formula; symmetry; system; method; result; measured
CaNiF6; R-3; temperature: 300; Boltzmann equation in PET-MAD (on a structure that the potential relaxed and DFT didn't); Λ50 at room temperature (phonon BTE, MLIP) 17.6 nm; -
Hg3ZrS2Cl6; P2_1/c, No. 14; -; HSE06+D3; mean atomic volume 25.6 Å3/atom; volume 26.16 Å³/atom (diffraction)
NaCaTa2O6; Cmmm, No. 65; -; r2SCAN+rVV10, for the best-conducting or the mean polarisation; lowest plasmon energy ħω_p (highest-conductivity or averaged polarization) 2.17 eV; -
K34Cd5SiO24; P31m, No. 157; -; r2SCAN with independent particles and HSE06's gap, at long wavelengths; "IPA birefringence Δn(0) in the static limit 0.006; index of refraction n(λ → ∞) at the independent-particle level 1.73"; -
Y2AsO4(N3); C2, No. 5; -; r2SCAN+rVV10; "ρ_calc 4.13 g/cc; energy above the lowest-energy combination of other phases 135 meV per atom; cohesive energy per atom 5.84 eV atom⁻¹"; -
Li3Mg3P2N; I-4m2, No. 119; -; r2SCAN; mean atomic volume 14.3 Å3/atom; -
K3Ta(O2)4; I-42m; compare: mixture; RPBE; "GGA-RPBE atomic volume 17.59 Å3/atom; RPBE formation energy -1.322 eV atom⁻¹"; -
MoRuSi; Pnma, No. 62; -; r2SCAN; E_f -0.40 eV atom⁻¹; -
C49 zirconium disilicide; -; -; r2SCAN+rVV10; "hyperbolic bandwidth 0.00 eV; chroma C* 2; L* 78; CIELAB a* -1; CIELAB yellow-blue coordinate b* 1; plasma energy (minimum over polarisation directions) 2.65 eV"; -
CaPdH2; P4/mmm; -; phonons alone in PBEsol, at 300 K; electronic mean free path ℓ at room temperature 17.0 nm; -
ordered Ba0.5Sr0.5Ga2; P6/mmm, No. 191; -; anisotropic Eliashberg theory in PBEsol; anisotropic Eliashberg Tc 1.1 K; -
ordered Mg0.2Cd0.8Se; I-4, No. 82; -; r2SCAN+rVV10; mean atomic volume 27.9 Å3/atom; -